First-principles data

[HSE06] Al3 Bi1 P2 (space group No. 115): calculated energy band gap = 0.72 eV
[PBEsol] Au1 Cs2 Na1 O1 (space group No. 123): B_0 = 20 GPa
[r²SCAN] α-MgH2 (space group P42/mnm), at 1.5 GPa: calculated direct band gap = 5.344 eV
[HSE06] Cd4 Mg1 Se1 Te4 (space group No. 44): calculated direct band gap = 1.710 eV
[LDA+U] copper(I) tetrabromoaluminate (CuAlBr4) (space group No. 82): calculated energy band gap = 3.01 eV [experiment: CuAlBr4 (P-42c): optical gap = 4.39 eV (powder, diffuse reflectance onset)]
[HISS] Mg2 S3 Te1 Zn2 (space group No. 38), at 4 GPa: calculated energy band gap = 2.44 eV
[r²SCAN+rVV10] Mo2 Ru1 Ti1 (space group No. 71): cell volume per atom = 15.0 Å^3/atom
[r²SCAN+SOC] B4 Sc1 Ti1 (space group No. 191): calculated energy band gap = 0.00 eV